First-principles data

crystal & symmetry & system & experiment & theory & remark & result \\
\hline
MoW & Imma, #74 & uniaxial strain ∥ [010]: +1.2% & - & EAM (force field) & - & volume 16.0 Å³ per atom \\
CuAl₂ & I4/mmm, #139 & - & - & r2SCAN & - & density of states within about 0.2 eV of the Fermi level 0.350 states/eV per atom \\
cubic perovskite BiAlO3 & Pm-3m & started as Pm-3m & - & MS2 & doubtful: it includes the strain energy of another functional's geometry & energy of formation -2.05 eV per atom \\
ZrPtS4 & P2/m & - & - & PBE+D3(BJ) & - & hole mass (harmonic mean over directions) 0.517 m_e \\
β-Mg₃As₂ & P3̄m1, #164 & (101̄0) biaxial strain, ε∥ = +2%, ε⊥ = 0 & - & PET-MAD-S 1.6+D3(BJ) (machine-learned potential) & - & energy relative to the unstrained cell 6.858 meV/atom; mean in-plane stress, positive in tension 2.540 GPa \\
VRuO₄ & Cmmm, #65 & under 5 GPa & - & WC & - & density of states within about 0.2 eV of the Fermi level 0.613 states/eV per atom \\
Ag₂Ni₃Ru₅ & Cmmm, #65 & fixed Ru₅Pt₃Ag₂ cell & - & r2SCAN & doubtful: a missing or small moment may come from starting with too little spin, or none & density of states within about 0.2 eV of the Fermi level 1.450 states/eV per atom \\
Ti₂Sr₂O₃Se₃ & Cmmm, #65 & - & - & LAK & - & computed smallest direct gap 0.477 eV \\
Sn₂Au₃Ni₃ & Pm, #6 & biaxially strained by +1% in the (001) plane & - & r2SCAN & doubtful: the average over energy may be far from the value at the Fermi level itself, and can even change the other way & density of states within about 0.2 eV of the Fermi level 0.483 states/eV per atom \\
La2FeAlO6 & P4/mmm & - & - & LDA & - & computed band gap 0.00 eV \\
ZnPbSSe & P3m1, #156 & - & - & PET-MAD-S 1.6 (machine-learned potential) & - & energy of formation -0.64 eV per atom \\
SiGe & Amm2, #38 & (100) biaxial strain, ε∥ = +2.4%, ε⊥ = 0 & Si0.5Ge0.5 (alloy, amorphous): optical gap = 1.43 eV (film, hydrogenated a-Si,Ge:H, about 50 at.% Ge, magnetron sputtered, Tauc plot) & GFN1-xTB (tight binding) & - & computed band gap 0.00 eV \\
Al₅GaAs₆ & P3m1, #156 & fixed GaAl₅P₆ cell & - & HSE06@PBE & - & computed band gap 1.82 eV \\
wurtzite LiI & - & - & LiI (P63mc): optical gap = 6.12 eV (film, exciton spectrum) & HSE06@PBE & - & computed band gap 5.36 eV \\
AgNaO & I4/mmm, #139 & initially I4/mmm & - & r2SCAN & - & energy of formation -0.94 eV per atom \\
NiFe₆Mn & P4/mmm, #123 & - & - & PBE & - & computed band gap 0.00 eV \\